r²SCAN+rVV10 predicts that EuCd2As2 (P-3m1) has an incompressibility of 57 GPa. Measurements on EuCd2As2 (P-3m1) find a bulk modulus of 60 GPa (powder, room-temperature synchrotron XRD in neon to 34.6 GPa).
r²SCAN+U gives cebaite Ba3Ce2C5O15F2 an incompressibility of 74 GPa.
r2SCAN meta-GGA predicts that Y2NiRu (P4/mmm) has an incompressibility of 103 GPa.
r2SCAN meta-GGA predicts that tetragonal In3PtBa (P4/nmm) has an incompressibility of 59 GPa.
r2SCAN meta-GGA gives orthorhombic MnZrP (Pnma) an incompressibility of 159 GPa.
r²SCAN+rVV10 predicts that rhombohedral Sr9As4S15 (R3m) has an incompressibility of 42 GPa.
r2SCAN meta-GGA predicts that orthorhombic OsZrSi (Pnma) has an incompressibility of 215 GPa.
r2SCAN meta-GGA gives hexagonal ReRb2H9 (P-62m) an incompressibility of 17 GPa.